Within DFT (r2SCAN), MgZn$_5$O$_6$ (C2/m) is found to have a mean atomic volume of 9.7 A^3/atom.
As measured, ScRh (Pm-3m) has a volume of 16.45 Å³/atom (diffraction). CsCl-type ScRh was studied in DFT (r2SCAN), where its mean atomic volume equals 16.6 A^3/atom.
ordered CuGa$_{0.5}$Al$_{0.5}$Te$_2$ (I-4) was studied in DFT (r2SCAN), where its mean atomic volume equals 27.3 A^3/atom.
As measured, CdP2 (P43212) has a volume of 23.04 Å³/atom (diffraction). tetragonal CdP$_2$ was studied in DFT (r2SCAN), where its mean atomic volume equals 23.4 A^3/atom.
Within hybrid DFT (HSE06), Ba$_2$RhNbO$_6$ (Fm-3m) is found to have a mean atomic volume of 13.1 A^3/atom.
In the lab, Cs3AuO (P63/mmc) shows a volume of 37.49 Å³/atom (diffraction). Within DFT (r2SCAN), Cs$_3$AuO (Pnma) is found to have a mean atomic volume of 37.5 A^3/atom.
Within r²SCAN+rVV10, NaCuAl2Te4 (I-4) is found to have a mean atomic volume of 30.1 A^3/atom.
Within DFT (r2SCAN), Mg$_4$Zn$_7$O$_{11}$ (R-3m) is found to have a mean atomic volume of 9.6 A^3/atom.
Within DFT (r2SCAN), Mg$_2$CdB$_{30}$C$_6$N$_{24}$ (P-3) is found to have a mean atomic volume of 9.5 A^3/atom.
When CdTe (F-43m) is measured, the volume is 34.01 Å³/atom (diffraction). wurtzite CdTe (P6$_3$mc) was studied in HSE06+D3, where its mean atomic volume equals 33.5 A^3/atom.
As measured, GaP (F-43m) has a volume of 20.24 Å³/atom (diffraction). Within DFT-PBEsol, hexagonal GaP is found to have a mean atomic volume of 20.1 A^3/atom.
As measured, CaTa2O6 (Pnma) has a volume of 12.41 Å³/atom (diffraction). Within DFT (r2SCAN), CaTa$_2$O$_6$ (Pbcn) is found to have a mean atomic volume of 12.6 A^3/atom.